Simulation summary

Task: estimate the r2SCAN, with independent particles result for NaRb12 (Im-3).
Answer: k (film, λ = 248 nm) 0.07 and n_film(248 nm) 0.84

Task: estimate the r2SCAN meta-GGA result for MoV3O6(10-14) surface (R3).
Answer: surface formation energy 1.68 J/m^2

Q: What does HSE06 hybrid DFT give for spinel magnesium indium sulfide?
A: The theoretical minimum direct band gap is 2.75 eV.

Task: estimate the r2SCAN meta-GGA result for HfY2O5 (Pnma).
Answer: bulk modulus K 160 GPa

Q: What does HSE06 hybrid DFT give for ordered AgIn0.5Ga0.5Se2 (I-42m)?
A: The theoretical bandgap energy is 0.81 eV.
As measured, AgIn0.5Ga0.5Se2 (alloy, I-42d) has a band gap of 1.4 eV (optical transmission edge).

Task: estimate the r2SCAN+U result for In2MnF6 (P-1).
Answer: formation energy from the elements -2.65 eV per atom

Task: estimate the DFT (PBEsol) result for AlCa2Si3 (Imm2).
Answer: electrical resistivity at 300 K 39.5 μΩ·cm

Task: estimate the DFT (PBEsol) result for dititanium carbide (Fd-3m).
Answer: modulus of rigidity (G) 84 GPa and modulus of elasticity in tension 213 GPa